{"compound": "cubic LaY₃P₄ (lanthanum yttrium phosphide)", "space_group": "Pm3̄m", "method": "PET-OMAD-S (machine-learned potential)", "K_0 [GPa]": 90}
{"compound": "Cd2PbS2Te", "space_group": "I-4m2", "system": "on the lattice of Cd2HgS2Te", "method": "SevenNet-l3i5 (machine-learned potential)", "remark": "without LO-TO splitting", "maximum zone-center phonon frequency (no LO-TO splitting) [cm⁻¹]": 264}
{"compound": "rhombohedral Ca₂Pd₃Sb (calcium palladium antimonide)", "space_group": "R3̄m", "method": "GGA-PBEsol", "DOS within ~0.2 eV of E_F [states/eV per atom]": 0.478, "isotropic shear modulus μ (Hill approximation) [GPa]": 39.83, "VRH Young's modulus [GPa]": 105.1, "elastic constant C11 [GPa]": 155.1, "elastic constant C12 [GPa]": 55.78, "elastic constant C13 [GPa]": 69.23}
{"compound": "tetragonal CaAuLiGe₂ (calcium gold lithium germanide)", "space_group": "I4̄m2", "method": "GGA-PBEsol", "K_0 [GPa]": 69}
{"compound": "BTeF", "space_group": "R3m", "method": "r²SCAN+D3(BJ)", "mean atomic volume [Å^3/atom]": 19.7}
{"compound": "Mg3STe2", "space_group": "P-3m1", "system": "+2% biaxial strain in the (10-10) plane, other dimensions held", "method": "r²SCAN", "lowest zone-centre optic mode frequency (negative when imaginary) [cm⁻¹]": 45.61}
{"compound": "Mg2Ta2IBr7", "space_group": "Cm", "method": "r²SCAN+D3(BJ)", "Ta-site bond length averaged over the 6 nearest neighbours [Å]": 2.692}
{"compound": "rhombohedral CIN", "space_group": "R3m", "system": "under an applied pressure of 4 GPa", "method": "DFT-LDA", "mean atomic volume [Å^3/atom]": 18.7}
{"compound": "tetragonal NbAs (niobium arsenide)", "space_group": "I4₁md", "system": "(100)-plane biaxial strain: -1.2%", "method": "PET-MAD-S 1.6 (machine-learned potential)", "mean atomic volume [Å^3/atom]": 17.3, "expt.": "unstrained NbAs (I41md): volume 17.39 Å³/atom (diffraction)"}
{"compound": "InAl3AsSb3", "space_group": "Amm2", "method": "PET-MAD-S 1.6 (machine-learned potential)", "remark": "without LO-TO splitting", "maximum zone-center phonon frequency (no LO-TO splitting) [cm⁻¹]": 334}
{"compound": "monoclinic Na₂In₃Br₅ (sodium indium bromide)", "space_group": "C2/m", "method": "GGA-PBEsol", "v_t (polycrystal) [km/s]": 1.290, "Debye temperature from elastic wave velocities [K]": 137.3}
{"compound": "cubic Ti₃AlC (titanium aluminum carbide)", "space_group": "Pm3̄m", "system": "ε_[110] = +1.5%, uniaxial", "method": "HSEsol", "calculated bandgap [eV]": 0.00}